We ran r2SCAN on a neutral Si vacancy (site 2 of 5) in Si7C in Amm2 (32-atom cell, Si-rich) and found that its E_form is 2.03 eV. Experiment gives Te (P3121) a volume of 33.99 Å³/atom (diffraction). We ran rVV10 on trigonal Te in P3_121, trigonal and found that its atomic volume is 35.7 Å³/atom.